According to DD-r²SCANH, BeCd4SSe4 (space group R3m) has a calculated bandgap energy of 2.2 eV. According to GLLB-SC, TiGeO4 (space group I-4m2) (+2% equibiaxial strain in (001), other strain components zero) has a calculated bandgap energy of 4.4 eV. At the TASK level, BeCdSn2As4 (space group I-4) shows a calculated bandgap energy of 0.9 eV. At the SCAN+rVV10 level, barium monoaluminate (space group Ama2) (+2% equibiaxial strain in (001), other strain components zero) shows a calculated bandgap energy of 4.3 eV. When BaAl2O4 (P63) is measured, the optical gap is 6.5 eV (roughly, at 10 K, by ultraviolet excitation spectroscopy, on a powder).